Zr2PTe2 (R-3m) by r2SCAN => volume 26 Å³/atom
Au$_2$Nb$_3$ (I4/mmm) by r2SCAN => volume 18 Å³/atom [experiment: volume = 17.34 Å³/atom (diffraction)]
LaCaCsTe$_3$ (Cmcm) by r2SCAN => volume 44 Å³/atom
rock-salt HfC (Fm-3m) by r2SCAN => volume 12 Å³/atom